Relaxed structures from a DFT study of Cu on La's site in La2O3 (P-3m1)

They can include metastable forms and reference structures, such as a clean host or a free molecule. Learned potentials proposed many of the starting structures, and made any amorphous part.

A periodic cell (CuLa47O72), relaxed in r2SCAN:
120
Lattice="-11.8058 -6.8161 0 0 -13.6322 0 -7.8705 0 12.2532" pbc="T T T"
O -11.807 -13.646 0.037
O -9.838 -10.206 0.001
O -7.904 -6.811 0.049
O -10.047 -17.147 0.382
La -9.795 -14.704 1.488
La -5.864 -14.731 1.507
La -11.8 -11.348 1.498
La -7.851 -11.314 1.496
La -3.89 -11.308 1.492
La -1.976 -7.981 1.48
La -9.883 -7.922 1.494
La -5.919 -7.942 1.501
La -7.814 -4.526 1.492
La -3.905 -4.527 1.488
La -1.917 -1.077 1.495
Cu -10.959 -17.669 1.97
O -11.767 -16.014 2.069
O -7.846 -15.883 2.141
O -2.103 -12.546 2.138
O -1.962 -5.677 2.15
O -9.936 -5.569 2.075
O -3.902 -2.25 2.15
O -9.82 -12.46 2.158
O -5.882 -12.463 2.152
O -11.797 -9.092 2.206
O -7.896 -9.058 2.172
O -3.946 -9.039 2.199
O -5.879 -5.667 2.152
O -11.669 -18.075 3.661
O -13.727 -14.758 3.914
O -9.825 -14.74 3.906
O -7.847 -11.335 3.948
O -9.838 -7.892 3.937
O -7.863 -4.545 3.911
O -3.925 -4.527 3.937
O -5.892 -14.755 3.955
O -11.792 -11.348 3.956
O -3.926 -11.309 3.974
O -13.75 -7.92 3.986
O -5.91 -7.939 3.961
La -13.708 -19.235 4.459
La -11.782 -15.868 4.622
La -7.862 -15.895 4.596
La -13.76 -12.478 4.589
La -9.812 -12.467 4.609
La -5.879 -12.474 4.599
La -11.799 -9.073 4.617
La -7.88 -9.066 4.606
La -3.916 -9.047 4.611
La -5.883 -5.669 4.607
La -9.831 -5.649 4.632
La -3.908 -2.258 4.593
O -13.628 -17.029 6.018
O -9.882 -17.048 6.036
O -11.787 -6.629 6.034
O -15.714 -13.635 6.09
O -11.785 -13.63 6.107
O -7.884 -13.618 6.111
O -13.782 -10.217 6.087
O -9.816 -10.199 6.101
O -7.875 -6.807 6.133
O -5.918 -3.444 6.104
O -3.974 -13.594 6.155
O -5.902 -10.209 6.174
La -13.748 -14.741 7.608
La -9.838 -14.728 7.641
La -15.742 -11.364 7.614
La -11.805 -11.326 7.622
La -13.824 -7.9 7.596
La -9.814 -7.918 7.635
La -7.848 -4.56 7.636
La -11.832 -4.523 7.627
La -5.915 -1.124 7.619
La -15.811 -18.201 7.655
La -7.883 -11.345 7.665
La -5.917 -8 7.668
O -15.743 -9.094 8.242
O -11.825 -9.024 8.204
O -7.886 -2.282 8.247
O -15.706 -15.91 8.284
O -11.799 -15.879 8.282
O -13.768 -12.483 8.262
O -9.845 -12.465 8.309
O -5.94 -12.495 8.332
O -7.886 -9.083 8.33
O -5.887 -5.735 8.298
O -13.828 -5.629 8.308
O -9.844 -5.64 8.273
O -13.768 -14.744 10.046
O -11.821 -11.34 10.036
O -17.69 -7.956 10.035
O -13.835 -7.897 10.035
O -9.835 -7.902 10.036
O -9.856 -14.733 10.053
O -15.752 -11.364 10.059
O -7.899 -11.354 10.133
O -7.849 -4.595 10.061
O -11.836 -4.529 10.082
O -15.839 -18.148 10.193
O -17.717 -14.852 10.181
La -15.661 -15.862 10.717
La -11.782 -15.877 10.733
La -17.706 -12.52 10.736
La -13.756 -12.466 10.727
La -15.749 -9.09 10.717
La -11.826 -9.045 10.7
La -13.806 -5.658 10.737
La -9.857 -5.65 10.73
La -7.876 -2.274 10.72
La -17.811 -19.375 10.837
La -9.857 -12.475 10.802
La -7.977 -9.112 10.837
O -10.095 -10.006 12.093
O -7.837 -0.293 12.098
O -13.784 -17.005 12.242
O -15.729 -13.63 12.243
O -11.834 -13.621 12.175
O -13.821 -10.177 12.224
O -11.812 -6.806 12.233
O -9.835 -3.435 12.205

A periodic cell (CuLa47O72, charge +2), relaxed in r2SCAN with forces of up to 0.12 eV/Å left:
120
Lattice="-11.8058 -6.8161 0 0 -13.6322 0 -7.8705 0 12.2532" pbc="T T T"
O -11.8 -13.64 0.033
O -9.855 -10.208 -0.001
O -7.902 -6.803 0.047
O -1.921 -3.347 0.03
O -3.868 -13.536 0.103
O -5.848 -10.244 0.064
O -10.02 -17.167 0.369
O -0.77 -12.822 0.718
La -3.988 -11.252 1.381
La -1.958 -1.223 1.427
La -9.8 -14.727 1.505
La -5.858 -14.711 1.516
La -11.791 -11.368 1.52
La -7.867 -11.34 1.519
La -1.975 -8.004 1.483
La -9.846 -7.933 1.544
La -5.921 -7.935 1.51
La -3.914 -4.552 1.509
La -7.813 -4.509 1.509
Cu -10.992 -17.724 1.924
O -11.771 -16.052 2.04
O -9.903 -5.584 2.087
O -7.832 -15.862 2.153
O -9.821 -12.478 2.189
O -5.894 -12.443 2.165
O -11.794 -9.097 2.193
O -7.897 -9.07 2.174
O -3.967 -9.043 2.197
O -5.88 -5.669 2.163
O -1.961 -5.693 2.157
O -3.924 -2.279 2.153
O -11.805 -18.168 3.581
O -3.75 -11.415 3.773
O -13.766 -7.774 3.81
O -13.725 -14.784 3.914
O -9.842 -14.759 3.922
O -9.834 -7.897 3.944
O -7.87 -4.532 3.931
O -5.874 -14.731 3.965
O -11.802 -11.333 3.987
O -7.835 -11.345 3.98
O -5.905 -7.952 3.964
O -3.917 -4.525 3.957
La -11.786 -15.917 4.595
La -7.846 -15.879 4.601
La -13.765 -12.505 4.591
La -9.818 -12.473 4.623
La -5.814 -12.45 4.579
La -7.878 -9.067 4.618
La -3.911 -9.094 4.588
La -11.826 -9.039 4.6
La -5.89 -5.679 4.607
La -9.852 -5.636 4.606
La -3.886 -2.233 4.584
La -13.708 -19.256 4.764
O -13.664 -17.085 6.045
O -9.948 -17.095 6.03
O -11.823 -6.647 6.037
O -15.651 -20.338 6.11
O -11.802 -13.657 6.123
O -7.853 -13.642 6.138
O -5.771 -10.253 6.107
O -9.822 -10.172 6.105
O -13.802 -10.071 6.066
O -7.872 -6.797 6.136
O -3.909 -6.842 6.077
O -5.905 -3.413 6.122
La -13.742 -14.707 7.601
La -9.853 -14.721 7.642
La -7.861 -11.359 7.648
La -15.77 -11.317 7.617
La -11.796 -11.304 7.6
La -9.788 -7.943 7.626
La -7.849 -4.586 7.621
La -5.955 -1.11 7.632
La -15.767 -18.158 7.71
La -5.871 -7.981 7.664
La -13.82 -7.918 7.673
La -11.783 -4.519 7.692
O -9.842 -12.455 8.249
O -13.791 -12.438 8.231
O -11.813 -9.017 8.229
O -15.676 -15.875 8.325
O -11.806 -15.88 8.31
O -5.898 -12.487 8.343
O -7.837 -9.093 8.295
O -15.793 -9.048 8.296
O -9.828 -5.672 8.302
O -5.878 -5.723 8.305
O -13.785 -5.631 8.349
O -7.898 -2.301 8.262
O -11.837 -11.336 10.013
O -13.727 -14.692 10.079
O -9.853 -14.733 10.087
O -15.754 -11.322 10.078
O -7.876 -11.339 10.1
O -17.769 -7.915 10.119
O -13.848 -7.92 10.099
O -9.795 -7.937 10.053
O -7.854 -4.582 10.069
O -11.785 -4.522 10.137
O -15.807 -18.121 10.203
O -17.704 -14.845 10.186
La -11.793 -15.888 10.73
La -15.633 -15.825 10.743
La -13.786 -12.425 10.695
La -15.806 -9.051 10.749
La -11.813 -9.036 10.694
La -9.829 -5.702 10.749
La -7.898 -2.335 10.689
La -17.75 -19.289 10.821
La -17.696 -12.519 10.752
La -9.864 -12.426 10.781
La -7.923 -9.112 10.829
La -13.781 -5.656 10.776
O -10.165 -10.054 12.149
O -13.776 -16.992 12.235
O -15.73 -13.61 12.245
O -11.799 -6.81 12.237
O -7.879 -0.184 12.152

A periodic cell (CuLa47O72, charge +4, atomic moments summing to 1.7 μB), relaxed in r2SCAN:
120
Lattice="-11.8058 -6.8161 0 0 -13.6322 0 -7.8705 0 12.2532" pbc="T T T"
O -11.792 -13.669 0.015
O -5.843 -10.271 0.044
O -7.885 -6.822 0.026
O -1.933 -3.354 0.031
O -3.716 -13.494 0.159
O -10.021 -17.197 0.351
O -0.685 -12.777 0.758
La -4.015 -11.292 1.399
La -2.008 -1.29 1.442
La -9.8 -14.751 1.485
La -5.883 -14.74 1.513
La -11.779 -11.37 1.509
La -7.867 -11.37 1.514
La -9.778 -7.983 1.529
La -5.894 -7.951 1.493
La -1.956 -7.972 1.48
La -3.914 -4.58 1.501
La -7.81 -4.54 1.489
Cu -10.985 -17.743 1.909
O -11.786 -16.089 1.999
O -9.927 -5.62 2.049
O -7.831 -15.891 2.128
O -11.778 -9.076 2.144
O -5.874 -5.69 2.149
O -1.945 -5.697 2.144
O -3.941 -2.304 2.147
O -9.823 -12.501 2.169
O -5.89 -12.471 2.154
O -7.866 -9.096 2.166
O -3.931 -9.062 2.154
O -11.809 -18.198 3.549
O -3.76 -11.43 3.772
O -13.775 -7.797 3.789
O -13.708 -14.787 3.889
O -9.844 -14.788 3.9
O -5.883 -14.754 3.947
O -5.881 -7.974 3.94
O -9.805 -7.921 3.911
O -7.87 -4.566 3.904
O -7.835 -11.372 3.982
O -11.793 -11.331 3.966
O -3.91 -4.537 3.953
La -11.788 -15.943 4.579
La -7.849 -15.913 4.584
La -13.76 -12.518 4.58
La -9.823 -12.502 4.599
La -5.813 -12.474 4.579
La -7.851 -9.087 4.614
La -3.89 -9.101 4.568
La -11.812 -9.036 4.57
La -9.847 -5.666 4.59
La -5.875 -5.702 4.597
La -3.899 -2.249 4.588
La -13.707 -19.275 4.758
O -13.64 -17.099 6.027
O -9.938 -17.117 6.016
O -11.816 -6.68 6.003
O -15.641 -20.366 6.089
O -15.701 -13.68 6.067
O -11.796 -13.67 6.107
O -5.76 -10.263 6.095
O -9.832 -10.163 6.111
O -13.772 -10.073 6.071
O -7.867 -6.823 6.114
O -5.903 -3.422 6.111
O -7.857 -13.672 6.153
La -13.707 -14.711 7.598
La -9.826 -14.738 7.62
La -7.851 -11.377 7.625
La -15.776 -11.326 7.601
La -11.816 -11.299 7.558
La -9.764 -7.974 7.613
La -5.841 -8.001 7.647
La -13.82 -7.93 7.646
La -7.841 -4.615 7.602
La -5.958 -1.125 7.626
La -15.738 -18.16 7.681
La -11.767 -4.536 7.674
O -9.86 -12.462 8.23
O -13.797 -12.444 8.219
O -11.809 -9.016 8.244
O -15.636 -15.881 8.314
O -11.763 -15.893 8.317
O -5.875 -12.493 8.322
O -7.811 -9.118 8.289
O -15.792 -9.048 8.3
O -13.768 -5.653 8.332
O -9.819 -5.704 8.289
O -5.871 -5.742 8.29
O -7.89 -2.332 8.269
O -11.855 -11.321 9.978
O -13.676 -14.684 10.098
O -9.787 -14.72 10.123
O -7.877 -11.38 10.086
O -15.766 -11.329 10.063
O -9.787 -7.977 10.051
O -17.79 -7.913 10.147
O -13.812 -7.948 10.099
O -7.846 -4.609 10.066
O -11.766 -4.537 10.121
O -15.775 -18.125 10.174
O -17.674 -14.87 10.171
La -11.762 -15.917 10.717
La -15.59 -15.829 10.726
La -17.687 -12.555 10.735
La -13.811 -12.413 10.675
La -9.923 -12.408 10.659
La -15.801 -9.063 10.741
La -11.82 -9.037 10.672
La -9.819 -5.734 10.733
La -7.875 -2.395 10.674
La -17.697 -19.276 10.768
La -7.883 -9.128 10.792
La -13.759 -5.656 10.757
O -10.116 -10.116 12.077
O -13.751 -17.016 12.215
O -15.719 -13.618 12.232
O -17.709 -10.201 12.249
O -11.781 -6.836 12.217
O -7.907 -0.051 12.218

A periodic cell (CuLa47O72, charge -4), relaxed in r2SCAN:
120
Lattice="-11.8058 -6.8161 0 0 -13.6322 0 -7.8705 0 12.2532" pbc="T T T"
O -3.858 -13.602 0.026
La -9.809 -14.793 1.544
La -5.807 -14.708 1.502
La -11.808 -11.371 1.507
La -7.845 -11.335 1.49
La -3.838 -11.324 1.539
La -9.89 -7.959 1.505
La -5.925 -7.913 1.5
La -2.015 -7.937 1.508
La -7.889 -4.479 1.545
La -3.929 -4.516 1.502
La -1.914 -1.051 1.545
O -11.901 -15.757 2.067
O -7.712 -15.796 2.111
O -9.785 -5.8 2.072
O -9.812 -12.444 2.15
O -5.87 -12.446 2.158
O -11.824 -9.114 2.205
O -7.884 -9.067 2.152
O -3.976 -9.057 2.189
O -5.873 -5.661 2.171
O -1.972 -5.659 2.186
O -3.889 -2.252 2.189
O -2.06 -12.53 2.316
Cu -10.506 -17.406 2.382
O -7.842 -11.31 3.937
O -5.932 -7.932 3.948
O -13.781 -14.752 3.974
O -5.878 -14.732 3.968
O -9.815 -14.601 3.989
O -11.804 -11.369 3.969
O -3.976 -11.307 4.003
O -13.772 -7.974 4.025
O -9.856 -7.943 3.965
O -7.748 -4.593 3.999
O -3.91 -4.527 3.969
La -11.73 -15.891 4.508
La -7.937 -15.929 4.531
La -9.826 -5.601 4.511
La -13.864 -19.334 4.64
La -13.756 -12.494 4.628
La -5.917 -12.48 4.622
La -9.807 -12.413 4.627
La -7.884 -9.041 4.618
La -5.85 -5.689 4.638
La -3.952 -2.268 4.633
La -11.804 -9.086 4.655
La -3.948 -9.049 4.653
O -11.891 -18.192 4.946
O -3.975 -13.608 6.113
O -9.807 -10.199 6.127
O -3.931 -6.807 6.12
O -5.851 -3.403 6.146
O -11.793 -13.569 6.165
O -7.836 -13.53 6.158
O -13.768 -10.244 6.155
O -5.94 -10.169 6.184
O -7.831 -6.86 6.157
O -9.595 -3.248 6.186
O -14.085 -16.876 6.275
O -11.823 -7.11 6.263
La -11.813 -4.54 7.489
La -13.798 -14.785 7.627
La -9.818 -14.748 7.606
La -15.745 -11.329 7.64
La -13.727 -7.956 7.635
La -9.857 -7.947 7.642
La -7.859 -4.488 7.593
La -15.757 -18.108 7.676
La -11.804 -11.403 7.669
La -7.854 -11.332 7.696
La -5.963 -7.938 7.703
La -5.89 -1.072 7.651
O -11.803 -15.926 8.205
O -13.766 -5.649 8.227
O -9.851 -5.645 8.203
O -13.802 -12.489 8.3
O -9.804 -12.463 8.339
O -11.792 -9.15 8.343
O -15.743 -9.062 8.285
O -5.891 -5.662 8.294
O -7.821 -2.212 8.306
O -15.803 -15.841 8.395
O -5.915 -12.454 8.371
O -7.888 -9.093 8.392
O -9.877 -14.763 10.02
O -13.774 -7.907 10.044
O -11.802 -4.536 10.033
O -7.882 -4.539 10.014
O -15.725 -18.163 10.111
O -13.728 -14.752 10.083
O -17.768 -14.723 10.145
O -11.822 -11.419 10.078
O -15.748 -11.325 10.069
O -17.673 -7.896 10.098
O -9.835 -7.907 10.089
O -7.86 -11.34 10.181
La -11.789 -15.923 10.699
La -13.793 -12.483 10.741
La -11.803 -9.11 10.748
La -15.727 -9.041 10.734
La -13.758 -5.653 10.727
La -9.835 -5.649 10.7
La -7.874 -2.236 10.727
La -15.755 -15.867 10.792
La -17.735 -12.458 10.75
La -9.816 -12.493 10.821
La -17.717 -19.272 10.876
La -7.899 -9.096 10.887
O -10.103 -10.114 12.107
O -7.936 -0.277 12.11
O -17.498 -16.898 12.167
O -15.687 -13.555 12.207
O -17.725 -10.24 12.218
O -13.819 -10.176 12.204
O -15.681 -6.823 12.206
O -11.846 -6.756 12.245
O -7.904 -6.703 12.218
O -13.669 -3.385 12.23
O -9.848 -3.445 12.209

A periodic cell (CuLa47O72, charge -3, atomic moments summing to 0.5 μB), relaxed in r2SCAN:
120
Lattice="-11.8058 -6.8161 0 0 -13.6322 0 -7.8705 0 12.2532" pbc="T T T"
O -11.808 -13.661 0.038
O -3.894 -13.626 0.019
O -7.895 -6.778 0.026
O -3.957 -6.798 0.003
O -5.871 -3.402 0.003
La -9.813 -14.802 1.52
La -5.839 -14.738 1.511
La -11.814 -11.374 1.504
La -7.863 -11.327 1.495
La -3.851 -11.341 1.532
La -1.958 -8.013 1.514
La -9.902 -7.888 1.508
La -5.917 -7.925 1.508
La -7.887 -4.485 1.52
La -3.922 -4.548 1.498
La -1.921 -1.079 1.534
Cu -10.933 -17.657 2.057
O -11.831 -16.003 2.123
O -9.822 -12.474 2.144
O -9.945 -5.628 2.109
O -7.777 -15.841 2.156
O -5.89 -12.461 2.153
O -11.798 -9.115 2.194
O -7.906 -9.053 2.154
O -3.959 -9.059 2.191
O -5.893 -5.663 2.156
O -1.963 -5.709 2.167
O -3.902 -2.273 2.175
O -2.068 -12.553 2.292
O -13.737 -14.79 3.95
O -9.838 -14.667 3.945
O -7.864 -11.319 3.939
O -9.851 -7.89 3.941
O -7.798 -4.577 3.94
O -5.876 -14.742 3.959
O -11.805 -11.384 3.952
O -3.975 -11.32 3.993
O -13.767 -7.997 4.001
O -5.936 -7.932 3.951
O -3.911 -4.549 3.95
La -13.86 -19.355 4.618
La -11.733 -15.922 4.581
La -7.904 -15.916 4.59
La -13.756 -12.519 4.611
La -9.821 -12.46 4.619
La -5.921 -12.48 4.61
La -11.79 -9.093 4.646
La -3.944 -9.059 4.644
La -7.896 -9.043 4.606
La -5.88 -5.676 4.622
La -9.829 -5.591 4.579
La -3.942 -2.282 4.622
O -11.888 -18.211 4.972
O -11.787 -13.61 6.15
O -7.86 -13.584 6.125
O -3.958 -13.626 6.107
O -13.771 -10.264 6.143
O -9.826 -10.199 6.11
O -7.858 -6.813 6.135
O -3.917 -6.815 6.099
O -5.881 -3.414 6.109
O -5.946 -10.188 6.162
O -9.599 -3.269 6.201
O -14.065 -16.877 6.263
O -11.821 -7.129 6.265
La -11.827 -4.551 7.518
La -13.8 -14.8 7.633
La -9.814 -14.769 7.636
La -15.737 -11.353 7.635
La -13.736 -7.969 7.638
La -7.875 -4.508 7.625
La -15.758 -18.124 7.656
La -11.806 -11.407 7.672
La -7.868 -11.344 7.678
La -9.875 -7.955 7.651
La -5.962 -7.942 7.674
La -5.88 -1.098 7.654
O -11.804 -15.937 8.228
O -13.769 -5.663 8.241
O -9.87 -5.654 8.233
O -13.794 -12.501 8.304
O -9.812 -12.479 8.335
O -5.926 -12.472 8.335
O -15.744 -9.092 8.286
O -5.891 -5.665 8.29
O -7.814 -2.235 8.326
O -15.81 -15.856 8.366
O -11.808 -9.16 8.355
O -7.891 -9.101 8.351
O -15.735 -18.18 10.083
O -13.729 -14.762 10.084
O -9.87 -14.772 10.051
O -17.773 -14.729 10.1
O -11.819 -11.427 10.091
O -15.743 -11.347 10.079
O -17.666 -7.906 10.085
O -13.806 -7.912 10.073
O -9.836 -7.922 10.083
O -7.885 -4.584 10.063
O -11.815 -4.545 10.076
O -7.867 -11.354 10.157
La -11.792 -15.92 10.718
La -17.714 -12.483 10.746
La -13.78 -12.499 10.749
La -15.747 -9.071 10.743
La -13.773 -5.657 10.73
La -9.861 -5.676 10.722
La -7.86 -2.258 10.747
La -17.724 -19.287 10.835
La -15.76 -15.876 10.763
La -9.813 -12.494 10.826
La -11.813 -9.11 10.759
La -7.894 -9.104 10.841
O -10.104 -10.106 12.12
O -7.898 -0.283 12.113
O -17.479 -16.874 12.152
O -15.724 -13.602 12.224
O -17.718 -10.231 12.227
O -13.828 -10.18 12.229
O -9.841 -3.456 12.234

A periodic cell (CuLa47O72, charge -1, atomic moments summing to 1 μB), relaxed in r2SCAN:
120
Lattice="-11.8058 -6.8161 0 0 -13.6322 0 -7.8705 0 12.2532" pbc="T T T"
O -5.913 -17.029 0.005
O -11.815 -13.625 0.026
O -7.869 -13.635 0.002
O -7.878 -6.828 0.033
O -9.889 -17.065 0.207
La -9.809 -14.747 1.505
La -5.874 -14.748 1.519
La -11.809 -11.366 1.513
La -7.869 -11.332 1.503
La -3.896 -11.328 1.502
La -1.966 -8 1.508
La -9.887 -7.917 1.511
La -5.929 -7.949 1.515
La -7.848 -4.528 1.514
La -3.922 -4.548 1.507
La -1.931 -1.099 1.512
Cu -10.981 -17.693 1.942
O -11.779 -15.956 2.091
O -9.884 -5.625 2.095
O -7.842 -15.888 2.185
O -2.112 -12.567 2.15
O -9.832 -12.479 2.176
O -5.894 -12.476 2.16
O -11.803 -9.105 2.213
O -7.905 -9.072 2.18
O -3.955 -9.056 2.204
O -5.893 -5.679 2.181
O -1.97 -5.694 2.175
O -3.917 -2.27 2.17
O -11.719 -18.114 3.822
O -13.749 -14.775 3.949
O -9.83 -14.758 3.943
O -5.893 -14.759 3.968
O -11.806 -11.365 3.97
O -7.861 -11.348 3.953
O -3.937 -11.323 3.978
O -13.757 -7.943 3.995
O -9.851 -7.917 3.959
O -5.924 -7.949 3.971
O -7.871 -4.548 3.954
O -3.933 -4.541 3.963
La -13.717 -19.256 4.484
La -11.792 -15.898 4.606
La -7.866 -15.902 4.626
La -13.769 -12.498 4.615
La -9.825 -12.486 4.62
La -5.891 -12.481 4.611
La -11.807 -9.089 4.635
La -7.889 -9.08 4.62
La -3.935 -9.066 4.627
La -9.851 -5.658 4.613
La -5.899 -5.68 4.628
La -3.921 -2.265 4.614
O -13.713 -17.028 6.091
O -9.864 -17.041 6.098
O -11.793 -13.623 6.133
O -7.883 -13.621 6.122
O -13.784 -10.23 6.112
O -9.828 -10.224 6.113
O -3.93 -6.831 6.11
O -11.8 -6.721 6.093
O -5.918 -3.432 6.117
O -3.982 -13.615 6.164
O -5.916 -10.222 6.159
O -7.876 -6.835 6.156
La -13.782 -14.771 7.627
La -15.751 -11.369 7.632
La -11.812 -11.363 7.648
La -13.806 -7.92 7.607
La -7.874 -4.557 7.636
La -11.836 -4.54 7.634
La -5.91 -1.121 7.643
La -15.789 -18.202 7.655
La -9.855 -14.749 7.651
La -7.883 -11.359 7.672
La -5.938 -7.99 7.676
La -9.827 -7.938 7.652
O -11.825 -9.066 8.24
O -15.746 -15.919 8.303
O -11.821 -15.895 8.294
O -13.785 -12.504 8.284
O -9.843 -12.483 8.327
O -5.94 -12.493 8.341
O -15.746 -9.101 8.264
O -7.895 -9.107 8.343
O -13.815 -5.656 8.309
O -9.856 -5.661 8.283
O -5.903 -5.718 8.298
O -7.885 -2.276 8.266
O -13.829 -7.921 10.045
O -13.8 -14.776 10.071
O -9.876 -14.759 10.069
O -15.755 -11.371 10.071
O -11.832 -11.372 10.065
O -7.903 -11.368 10.145
O -17.693 -7.954 10.061
O -9.838 -7.922 10.06
O -7.872 -4.591 10.059
O -11.834 -4.539 10.08
O -15.809 -18.176 10.156
O -17.736 -14.821 10.151
La -15.73 -15.901 10.746
La -11.813 -15.895 10.748
La -17.726 -12.514 10.746
La -13.775 -12.5 10.741
La -15.756 -9.094 10.735
La -11.823 -9.073 10.72
La -13.799 -5.675 10.746
La -9.862 -5.669 10.745
La -7.881 -2.274 10.731
La -9.854 -12.498 10.82
La -17.794 -19.348 10.855
La -7.95 -9.128 10.857
O -10.091 -10.037 12.106
O -7.865 -0.289 12.106
O -11.848 -13.649 12.196
O -17.719 -10.247 12.249
O -13.832 -10.189 12.241
O -11.839 -6.802 12.241
O -9.847 -3.456 12.234

A periodic cell (CuLa47O72, charge +1, atomic moments summing to 1 μB), relaxed in r2SCAN:
120
Lattice="-11.8058 -6.8161 0 0 -13.6322 0 -7.8705 0 12.2532" pbc="T T T"
O -7.875 -6.816 0.009
O -1.934 -3.355 0.032
O -9.846 -17.072 0.149
O -3.867 -13.547 0.113
O -5.854 -10.249 0.06
O -0.757 -12.805 0.735
La -4.003 -11.259 1.38
La -1.963 -1.233 1.426
La -9.815 -14.761 1.506
La -5.874 -14.727 1.507
La -11.799 -11.374 1.516
La -7.881 -11.35 1.511
La -1.965 -8.019 1.481
La -9.842 -7.927 1.538
La -5.92 -7.935 1.504
La -3.924 -4.567 1.504
La -7.838 -4.509 1.509
Cu -11.031 -17.766 1.871
O -11.78 -16.002 2.034
O -9.844 -5.634 2.086
O -7.833 -15.867 2.172
O -9.834 -12.488 2.185
O -5.906 -12.456 2.155
O -11.8 -9.099 2.183
O -7.896 -9.076 2.163
O -3.972 -9.054 2.193
O -5.887 -5.676 2.171
O -1.965 -5.706 2.152
O -3.931 -2.288 2.15
O -11.854 -18.207 3.727
O -3.762 -11.428 3.774
O -13.779 -7.784 3.811
O -13.739 -14.797 3.918
O -9.849 -14.772 3.939
O -9.842 -7.92 3.946
O -5.876 -14.736 3.951
O -7.849 -11.355 3.965
O -11.815 -11.346 3.979
O -5.915 -7.957 3.958
O -7.871 -4.534 3.953
O -3.921 -4.533 3.954
La -11.797 -15.953 4.553
La -7.849 -15.883 4.606
La -13.777 -12.521 4.588
La -9.829 -12.485 4.618
La -5.834 -12.459 4.575
La -11.834 -9.052 4.596
La -7.881 -9.082 4.614
La -3.924 -9.1 4.587
La -5.892 -5.684 4.61
La -9.873 -5.644 4.565
La -3.903 -2.244 4.586
La -13.711 -19.265 4.789
O -15.706 -20.381 6.12
O -13.73 -17.068 6.077
O -9.93 -17.09 6.064
O -11.815 -13.639 6.135
O -7.854 -13.639 6.131
O -5.789 -10.266 6.079
O -9.829 -10.192 6.101
O -13.808 -10.089 6.067
O -7.866 -6.82 6.139
O -3.917 -6.848 6.08
O -11.832 -6.731 6.064
O -5.901 -3.399 6.111
La -13.765 -14.733 7.605
La -9.871 -14.737 7.632
La -7.87 -11.369 7.645
La -15.777 -11.317 7.61
La -11.801 -11.337 7.602
La -9.796 -7.959 7.62
La -7.874 -4.577 7.598
La -5.949 -1.101 7.639
La -15.764 -18.165 7.691
La -5.894 -7.965 7.65
La -13.811 -7.941 7.663
La -11.782 -4.528 7.675
O -13.808 -12.456 8.233
O -11.81 -9.049 8.237
O -15.712 -15.884 8.317
O -11.821 -15.892 8.307
O -9.843 -12.472 8.255
O -5.907 -12.479 8.34
O -15.798 -9.055 8.299
O -7.842 -9.108 8.289
O -13.774 -5.653 8.312
O -9.837 -5.689 8.292
O -5.894 -5.697 8.282
O -7.903 -2.292 8.257
O -11.847 -11.362 10.017
O -7.876 -4.572 10.047
O -15.77 -18.146 10.142
O -17.723 -14.805 10.13
O -13.755 -14.717 10.087
O -9.864 -14.745 10.086
O -15.76 -11.325 10.07
O -7.884 -11.347 10.102
O -9.799 -7.95 10.054
O -17.775 -7.912 10.125
O -13.84 -7.937 10.082
O -11.784 -4.528 10.112
La -11.815 -15.897 10.727
La -17.716 -12.506 10.739
La -13.808 -12.45 10.688
La -11.811 -9.058 10.691
La -15.812 -9.046 10.743
La -9.829 -5.717 10.742
La -7.904 -2.334 10.68
La -17.73 -19.256 10.822
La -15.701 -15.861 10.754
La -9.867 -12.436 10.782
La -7.894 -9.119 10.823
La -13.777 -5.67 10.758
O -13.77 -17.011 12.23
O -15.74 -13.611 12.235
O -17.734 -10.237 12.231
O -10.179 -10.087 12.151
O -11.821 -6.805 12.219
O -7.872 -6.802 12.249
O -7.883 -0.171 12.154
